* defect chalcopyrite cadmium thiogallate: DFT-PBE volume 23.5 Å³/atom [observed: volume = 22.37 Å³/atom (diffraction)]
* Pt4Pb7Sb [R3]: WC volume 25.7 Å³/atom
* B1 silver chloride, started as P21/m: PET-OMAD-S+D3(BJ) (machine-learned potential) volume 19.3 Å³/atom [observed: volume = 21.33 Å³/atom (diffraction)]
* Ti-Mo compound TiMo3 [R-3m, #166]: DFT-PBE volume 15.9 Å³/atom
* KBa4Sb3O [I4/mcm], -1% uniaxial strain along [001]: MACE-MPA-0 (machine-learned potential) volume 36.3 Å³/atom
* TiSi2GeO8 [P-1, #2], at 8 GPa: DFT-PBEsol volume 8.6 Å³/atom
* ordered Sn0.25Ge0.75 [P3m1, #156], +1.6% biaxial strain in the (0001) plane: PBEsol+SOC volume 26.6 Å³/atom
* rock-salt vanadium carbide [Fm-3m, #225]: DFT-r2SCAN volume 8.9 Å³/atom [observed: volume = 9.14 Å³/atom (diffraction)]
* NbMoNi6 [P-6m2], at 2.5 GPa: MACE-MPA-0 (machine-learned potential) volume 12.0 Å³/atom
* magnesium cadmium zinc oxide (Mg2CdZn5O8) [Cm, #8], -1% biaxial strain in the (001) plane: MACE-MPA-0 (machine-learned potential) volume 12.7 Å³/atom
* BiSbSe3 [R3m, #160]: DFT (LDA) volume 26.4 Å³/atom
* sodium gallium telluride (NaGaTe2) [I4/mcm, #140]: PET-OMat-S (machine-learned potential) volume 29.6 Å³/atom